Simulation summary

Experimentally, unstrained SnO2 (P42/mnm) has a volume of 11.92 Å³/atom (diffraction). At the MACE-MPA-0+D3(BJ) (machine-learned potential) level, rutile SnO2 (P4_2/mnm) (+1% biaxial strain in the (001) plane) shows a volume of 12.5 A^3/atom. According to PBE, ordered Ga0.75Al0.25N (P-43m) (-0.5% uniaxial strain along [111]) has an ε(0) of 10.2. According to AM05, vacancy-ordered double perovskite Rb2SnCl6 (Fm-3m) (-3% uniaxial strain along [110]) has an electron effective mass of 0.54 m_e. According to rev-vdW-DF2, ZrNI (R-3m) has an electron effective mass of 0.89 m_e. At the PBE level, wurtzite ZnO (P63mc) (-0.5% uniaxial strain along [0001]) shows a strain energy per atom of 0.151 meV per atom and a uniaxial stress σ (positive in tension) of -0.673 GPa. At the PBEsol level, YLuO3 (P-3m1) (+0.5% biaxial strain in the (0001) plane) shows a strain energy per atom of 0.546 meV per atom and an avg. in-plane stress (+ = tension) of 1.526 GPa. At the revPBE level, ordered Cd0.5Zn0.5S (P3m1) (+2.4% biaxial strain in the (10-10) plane, other dimensions held) shows an electron effective mass of 0.14 m_e. According to PBE+D3(BJ), W3VS7Se (P3m1) has a lattice parameter a of 3.167 Å, a unit-cell parameter c of 24.07 Å, a mass per unit volume of 7.194 g/cm3, an average distance from each atom to its closest neighbor of 2.402 Å, a shortest Se–neighbor distance in the first coordination shell of 2.526 Å and a longest Se bond length in the first coordination shell of 2.526 Å. At the PBE level, Na3AuCl4 (I4/mmm) shows a volume of 22.7 A^3/atom. As measured, RbC8 (Fddd) has a band gap of 0 eV (a metal, no gap). At the PBE level, stage-1 RbC8 shows a calculated bandgap of 0.00 eV. At the PBE level, ScSn3Si4 (Pm-3m) (+1.5% biaxial strain in the (001) plane, other dimensions held) shows an average distance from each atom to its closest neighbor of 2.815 Å, a shortest Sc–neighbor distance in the first coordination shell of 2.815 Å and a longest Sc bond length in the first coordination shell of 2.857 Å. Measurements on unstrained MoP2 (orthorhombic Cmc21) find a band gap of 0 eV (metallic, no gap). At the LDA level, MoP2 (C2/m) (+3.38% shear strain between [010] and [001]) shows a calculated bandgap of 0.00 eV. At the PET-MAD-S 1.6 (machine-learned potential) level, MgGeN2 (P3m1) (-1% biaxial strain in the (0001) plane) shows a volume of 11.8 A^3/atom. At the PBE+D3(BJ) level, ordered Cd0.5Zn0.5Cl2 (C2/m) shows a shortest Cd–neighbor distance in the first coordination shell of 2.634 Å and a longest Cd bond length in the first coordination shell of 2.637 Å. At the PBE level, KLiTaNbO6 (C2) (on the lattice of LiAgTaNbO6) shows a hole effective mass (harmonic mean over directions) of 1.832 m_e. At the PBE level, ordered Mg0.625Hg0.375 (P6_3/mcm) (+4.5% shear strain between [1-100] and [11-20]) (remark: doubtful) shows an electronic DOS in a window of about ±0.4 eV centered on the Fermi energy of 0.319 states/eV per atom and a strain energy per atom of 3.633 meV per atom.